Simulation summary

ordered MgS0.75Te0.25 (space group P3m1, No. 156), Sb substitutional on Te (Sb_Te), substituted fraction x = 1/4 by DFT (PBEsol) => substitution energy 1.80 eV
Mg7SeTe6 (space group R-3m), neutral Te vacancy (site 2 of 3), 42-atom cell, from the pure elements by DFT (PBE) => defect formation energy 2.85 eV
ZrPtGe2 (space group Pmma, No. 51) by DFT (LDA) => calculated band gap 0.00 eV
SnSiO4 (space group Pmn21) by PET-OMAD-S+D3(BJ) (machine-learned potential) => volume 9.8 Å³ per atom
GeBi2S2Te2 (space group R3m, No. 160) by r2SCAN+rVV10 (remark: doubtful: the gap is so narrow that the bands may be crossed or inverted) => calculated smallest direct gap 0.120 eV
MnP-type NiSi, (001) surface plane, 8.3-Å-thick slab by PET-OMAD-S (machine-learned potential) => surface energy 1.98 J/m²
Au2O3 (space group Fdd2, No. 43), (010) surface plane, 9.6-Å-thick slab by DFT (PBE) (remark: doubtful: it includes the strain energy of another functional's geometry) => surface energy 1.34 J/m²
CdBiS2Br (space group C2/m, No. 12), (100) surface plane, 6.6-Å-thick slab by DFT (PBEsol) (remark: doubtful: it includes the strain energy of another functional's geometry) => surface energy 0.57 J/m²
WTeSe (space group C2/m, No. 12), two-dimensional crystal, 1L nanosheet by PBE+D3(BJ) => ionization potential 4.77 eV
SiSe2 (space group Ibam, No. 72), neutral vacant Si site (Va_Si), Se-rich environment, 36 atoms per supercell by PBE+D3(BJ) => defect formation energy 2.39 eV
face-centered cubic Ti, (110) surface plane, 5.7-Å-thick slab by PET-OMat-S (machine-learned potential) => surface energy 1.77 J/m² [experimental value: Ti (P63/mmc): mean surface energy 1.7 J/m²]
C54 TiGe2, (001) surface plane, 13.1-Å-thick slab by optB88-vdW => density of states within about 0.2 eV of the Fermi level 0.717 states/eV per atom
NiSe (space group P4/nmm), sheet, 4 layers by PBE+D3(BJ) => mean distance to the nearest neighbour 2.353 Å, height between the outermost atoms 18.54 Å, mean spacing of the layers 5.169 Å
NbSbF (space group R3m, No. 160), (11-20) surface plane, 6.1-Å-thick slab by DFT (PBEsol) => surface energy 0.32 J/m²
Ir9Ag2Cu (space group Pm, No. 6) by DFT (PBEsol) => energy of formation 0.19 eV per atom
NiAs-type VP (space group P63/mmc, No. 194) by DFT (PBE) (remark: doubtful: it includes the strain energy of another functional's geometry) => energy of formation -0.84 eV per atom [experimental value: formation enthalpy -255.2 kJ/mol (298 K, relative to red phosphorus)]
m-ZrO2, neutral native Zr interstitial (Zr_i), supercell size: 24 atoms by HSE06@PBE => calculated widest gap near the Fermi level 3.635 eV, calculated gap between filled and empty levels 1.622 eV [experimental value: undoped ZrO2 (P21/c): band gap 5.5 eV]
Ta2Nb2As4SbP3 (space group Cm, No. 8) by PET-OMat-S (machine-learned potential) => energy of formation -0.46 eV per atom
β-Ga2O3 (space group C2/m, No. 12), (100) surface plane, 17.9-Å-thick slab by DFT (PBE) => calculated band gap 2.27 eV [experimental value: bulk Ga2O3 (β, C2/m): optical gap 4.7 eV (single crystal, (100) face, UV transmission)]
TiMoP2 (space group Imm2) by DFT (PBEsol) => density of states within about 0.2 eV of the Fermi level 0.215 states/eV per atom, mean Fermi velocity 2.814 10⁵ m/s, shear modulus (Hill average) 110.9 GPa, Young's modulus (Hill average) 279.1 GPa, Poisson's ratio (Hill average) 0.258, longitudinal speed of sound in a polycrystal 7.564 km/s
SnGeSiN4 (space group Cm, No. 8) by DFT (PBEsol) => lattice constant a 10.21 Å, lattice constant b 5.941 Å, lattice constant c 5.906 Å
Ta2NbN3 (space group R32) by r2SCAN+D3(BJ)-ATM+SOC => highest zone-centre vibration of the computed cell 593.8 cm⁻¹, energy of mixing from TaN and NbN in the P-6m2 structure -1.207 meV/atom
LiAlS2 (space group P3m1, No. 156), (11-20) surface plane, 11.3-Å-thick slab by HSE03 => calculated band gap 3.20 eV
CrMoAs2I2, two-dimensional crystal by revPBE (remark: doubtful: the cells may differ in a second way, such as a distortion that only some of them made, so their differences needn't come from the stated change) => density of states within about 0.4 eV of the Fermi level 0.437 states/eV per atom, spin polarisation near the Fermi level 2.46 %, largest spin moment on one atom 2.525 μB